Formula & Space group & lab value & Theory & V/N [A^3/atom] \\
\hline
Cd4As2I3 & Pa-3 & volume = 30.46 Å³/atom (diffraction) & r2SCAN+D3 & 30.7 \\